First-principles data

formula; space group; system; functional; remark; workfunction [eV]; expt.
TaMn2S6; -; selenium substitutional on sulfur (Se_S) (next to 2 Mn and 1 Ta) in a sheet, site fraction 1/18; AM05; doubtful: the result may have an error that comes from the set-up or the analysis; 5.51; -
MnIr4(110) surface; I4/m; film thickness 12.7 Å; HSE06 hybrid DFT; not the ground state; 5.10; -
MgZn2-type CaCd2(10-10) surface; -; film thickness 15.4 Å; HSE06 hybrid DFT; -; 3.18; -
CsCl-type ScIr(110) surface; -; film thickness 11.3 Å; SCAN+rVV10; -; 4.41; -
Co2PtNi3Al6(100) surface; P2/m; film thickness 6.1 Å; AM05; -; 4.67; -
Zr3NbPd2; -; (110) film, about 10 Å thick ({110} on the underlying cubic axes); HISS; -; 3.99; -
TiCo3; I4/mmm; (100) surface, 5.3 Å film; WC; doubtful; 4.03; -
Sc5HfN6(010) surface; C2/m; film thickness 4.7 Å; GGA-PBEsol; -; 2.80; -
SrAs(11-20) surface; P-6m2; film thickness 7.2 Å; GGA-PBEsol; -; 2.90; -
BaPd2Sb2; -; (100)-oriented slab, thickness ≈ 7 Å; optB88-vdW; -; 3.81; -
V4MoPt5(110) surface; P4/mmm; film thickness 3.8 Å; r2SCAN meta-GGA; -; 4.71; -
alpha-Co(0001) surface; P63/mmc; film thickness 6.0 Å; r2SCAN meta-GGA; -; 5.06; work function 5.1 eV (hcp, (0001) face, 300 K, photoemission)